Simulation summary

- GaMo2C MAX phase, (10-10) face, 10.5 Å thick layer: HISS computed energy gap 0.00 eV [measured: bulk GaMo2C (P63/mmc): band gap 0 eV (a metal, no gap)]
- Ir2Sc3Mg, slab model of the (110) surface, about 9 Å thick, orientation given in the ordered crystal's axes, with platinum in place of the outermost iridium: DFT-HSE06 computed energy gap 0.00 eV
- Pd8Au2Te in C2/m: HSE12s computed energy gap 0.00 eV
- V2NiS4 in No. 12, (001) face, 10.4 Å thick layer: DFT-HSE06 computed energy gap 0.00 eV
- AlNiZr in No. 189, hafnium dopant on a zirconium site, on 1 of 9 sublattice sites: DFT (LDA) (remark: doubtful: it includes the strain energy of another functional's geometry) energy of substitution 0.01 eV
- RaSb2O6 in No. 162: DFT (LDA) (remark: doubtful: it includes the strain energy of another functional's geometry) heat of formation -2.23 eV atom⁻¹
- Ni6Ti5Mg in No. 12, tantalum dopant on a titanium site (site 2 of 3), on 1 of 10 sublattice sites: BEEF-vdW density of electronic states g(E) within roughly 0.4 eV on either side of the Fermi level 1.077 states/eV per atom
- AgScSe2 in No. 164, (10-10) face, 16.7 Å thick layer: MVS electron affinity 4.60 eV
- TiHf2SiGe in No. 26: DFT-PBEsol computed energy gap 0.00 eV
- GaFe in No. 166, ruthenium dopant on an iron site (site 1 of 3), on 1 of 13 sublattice sites: DFT-HSE06 (remark: doubtful) total spin moment ms of the cell 32.09 μ_B
- FeMo2Ta3 in No. 123: DFT-r2SCAN heat of formation -0.13 eV atom⁻¹
- Sn3CuO4, F substituting for O (next to 4 Sn) in a sheet, 1 in 16: SevenNet-l3i5 (machine-learned potential) energy of substitution -0.84 eV
- AlScGa3InN6 in No. 146: DFT-r2SCAN volume per atom 12.3 Å^3/atom
- ZnFe2Ba3O9 in No. 164: PBEsol+DMFT long-time d-shell moment in the paramagnet (maximum over sites) 2.990 μ_B, maximum equal-time d-shell moment 3.249 μ_B
- AuMgCa2 in No. 123, neutral calcium vacancy, 32-atom cell, μi = μi(pure element): DFT-HSE06 (remark: doubtful: it includes the strain energy of another functional's geometry) E_f 1.21 eV
- TiZrGe2O8 in No. 3, aluminum dopant on a germanium site (site 1 of 2), on 1 of 4 sublattice sites: DFT-PBEsol energy of substitution -1.46 eV
- Ga2ZnSSe3 in No. 1: PBE0-1/3 computed largest Eg near the Fermi energy 3.936 eV, computed energy gap between occupied and unoccupied states 3.936 eV
- V3Mo3Si2 in R32: HSE12s computed energy gap 0.00 eV
- HgCdS2 in No. 166, (10-10) face, 5.9 Å thick layer: DFT-PBEsol electron affinity 4.14 eV
- MnLiF4 in No. 14: HSEsol computed energy gap 3.87 eV
- Pd2Co in No. 12, (001) face, 11.9 Å thick layer: DFT-r2SCAN net spin moment 0.92 μB per atom
- Al3NiRhPt in No. 139: DFT-PBEsol bulk modulus 196 GPa
- Zn2SiO4-II, ruthenium dopant on a zinc site, on 1 of 16 sublattice sites: DFT-HSE06 energy of substitution 4.16 eV
- NaCsSb in No. 139, bismuth dopant on an antimony site, on 1 of 10 sublattice sites: DFT (LDA) (remark: doubtful: it includes the strain energy of another functional's geometry) energy of substitution 0.06 eV
- Mg4RhAu2Ag in R-3m, (11-20) surface, 4.5 Å film: DFT-r2SCAN mean NN distance 2.705 Å, slab thickness d between the centres of the outermost atoms 2.802 Å, separation of the closest pair of atoms 2.588 Å
- TiSi2-type Al2Ru, selenium dopant on a ruthenium site, on 1 of 8 sublattice sites: DFT-HSE06 computed energy gap between occupied and unoccupied states 0.194 eV
- NiRh4Si2 in No. 166, (10-11) face, 10.3 Å thick layer: DFT-PBEsol workfunction 4.60 eV
- BiScSe in No. 129, neutral oxygen in an interstitial position, 24-atom cell, μi = μi(pure element): MS-PBEl (remark: doubtful: it includes the strain energy of another functional's geometry) E_f -3.53 eV
- CuBa2F6 in No. 64, neutral copper vacancy, 36 atoms per supercell: DSH (remark: doubtful) computed largest Eg near the Fermi energy 4.548 eV
- NiLaO3 in No. 15, (010) face, 8.2 Å thick layer: DFT-r2SCAN (remark: doubtful) workfunction 5.82 eV
- CuV12Ge3 in No. 47: HISS density of electronic states g(E) within roughly 0.4 eV on either side of the Fermi level 0.756 states/eV per atom
- PdScSi, slab model of the (11-20) surface, about 11 Å thick, orientation given in the ordered crystal's axes, with nickel in place of the outermost palladium: DFT-HSE06 computed energy gap 0.00 eV